Calculated properties

DFT-HSE06 run on Ba2GaGeN [P21/m] finished: calculated smallest direct gap = 0.80 eV
r2SCAN+rVV10 run on Cs4As3 [Cmcm] finished: calculated smallest direct gap = 0.43 eV
DFT-HSE06 run on Li2O (lithia) [Fm-3m, No. 225] finished: calculated smallest direct gap = 7.10 eV
DFT-HSE06 run on BiNdO2Cl2 [P4mm, No. 99] (remark: 4f levels left out) finished: calculated smallest direct gap = 3.92 eV
DFT-HSE06 run on Ti7Sn3O20 [Cmmm] finished: calculated smallest direct gap = 3.30 eV, bandgap calculated with spin–orbit coupling (SOC) = 3.30 eV
r2SCANh run on Mg3BaSiN4 [Cm, No. 8] finished: calculated smallest direct gap = 3.15 eV, ρ = 4.17 g/cm^3 [measured: Mg3BaSiN4 (P-1): band gap = 4.0 eV (approximate)]
DFT-HSE06 run on Sn2O3 [R-3] finished: calculated smallest direct gap = 3.54 eV, bandgap calculated with spin–orbit coupling (SOC) = 3.52 eV, ρ = 5.03 g/cm^3, formation energy with respect to competing phases = 47 meV/atom
DFT-HSE06 run on Sc3AsTe3 [P21/m, No. 11] finished: calculated smallest direct gap = 0.35 eV, ρ = 5.15 g/cm^3, formation energy with respect to competing phases = 41 meV/atom
DFT-HSE06 run on CdCuAgSiTe4 [I-4, No. 82] finished: calculated smallest direct gap = 1.17 eV
DFT-r2SCAN run on MgHgF4 [P21/c] finished: calculated smallest direct gap = 3.06 eV
DFT-HSE06 run on NdGa3(BO3)4 [R32] (remark: 4f levels left out) finished: calculated smallest direct gap = 6.80 eV
DFT-HSE06 run on NpAgSe2 [P21/c, No. 14] finished: calculated smallest direct gap = 1.43 eV, bandgap calculated with spin–orbit coupling (SOC) = 1.25 eV
r2SCANh run on MoV3O6 [R3, No. 146] finished: calculated smallest direct gap = 1.21 eV, ρ = 5.52 g/cm^3, formation energy with respect to competing phases = 18 meV/atom
DFT-HSE06 run on ordered CuIn0.5Ga0.5Te2 [I-4, No. 82] finished: calculated smallest direct gap = 1.16 eV, bandgap calculated with spin–orbit coupling (SOC) = 0.90 eV [measured: CuIn0.5Ga0.5Te2 (alloy, I-42d): band gap = 1.27 eV (film, optical absorption)]
DFT-HSE06 run on La2N2S [C2/c] finished: calculated smallest direct gap = 1.38 eV
PBE0 run on CsCl-type thallium(I) chloride finished: calculated smallest direct gap = 3.58 eV, bandgap calculated with spin–orbit coupling (SOC) = 3.24 eV, ρ = 6.84 g/cm^3, formation energy with respect to competing phases = 35 meV/atom [measured: smallest direct gap = 3.42 eV, band gap = 3.2 eV (cubic), density = 7 g/cm³ (cubic, 293 K)]